Computed values

We ran DFT-r2SCAN on Fe2LiN3Sr2 (space group C2/c, No. 15) and found that its net spin moment is 0.00 μ_B/atom.
We ran DFT-r2SCAN on Cu3ScS3 (space group C2/m) and found that its average volume per atom is 17.1 Å^3/atom.
We ran DFT-PBE on Ni2TaGa (space group Fm-3m) and found that its D_calc is 11.42 g/cm3, its energy relative to competing phases is 5 meV/atom, its cohesive energy Ec is 5.42 eV atom⁻¹ and its DOS at EF is 0.52 per eV per atom.
When Sr2CrRuO6 (space group R-3) is calculated with DFT-r2SCAN, the highest magnetic moment on any atom is 2.15 μB, the spontaneous magnetization is 0.00 T and the magnetic energy difference ΔE = E_other − EFM (lowest-energy other order) is -287 meV per magnetic atom.
We ran DFT-HSE06 on SrBeGe2S6 (space group I4/mcm) and found that its computed energy band gap is 1.83 eV.
We ran r2SCAN+U on Mn3Ni2O8 (space group C2/m, No. 12) and found that its average volume per atom is 10.0 Å^3/atom.
When Tl2AgCuF6 (space group Fm-3m) is calculated with DFT-HSE06, the average volume per atom is 16.1 Å^3/atom.
We ran r2SCAN+rVV10 on diamond cubic Si (space group Fd-3m, No. 227) and found that its D_calc is 2.32 g/cm3, its energy relative to competing phases is 0 meV/atom and its cohesive energy Ec is 4.82 eV atom⁻¹. In the lab, Si (Fd-3m) shows a density of 2.33 g/cm³ (diamond type) and a cohesive energy of 450 kJ/mol (heat of vaporisation).
When AuKSe (space group Cmcm, No. 63) is calculated with DFT-PBE, the average volume per atom is 32.4 Å^3/atom. In experiments on it, the volume is 29.27 Å³/atom (diffraction).
When HV2 (space group P-4m2, No. 115) is calculated with DFT-r2SCAN, the D_calc is 5.88 g/cm3, the cohesive energy Ec is 4.04 eV atom⁻¹ and the DOS at EF is 0.69 per eV per atom.
When CClNO (space group P21, No. 4) is calculated with r2SCAN+D4, the D_calc is 1.83 g/cm3 and the energy relative to competing phases is 516 meV/atom.
When AlF6Na3 (space group Fm-3m, No. 225) is calculated with r2SCAN0, the computed energy band gap is 9.76 eV.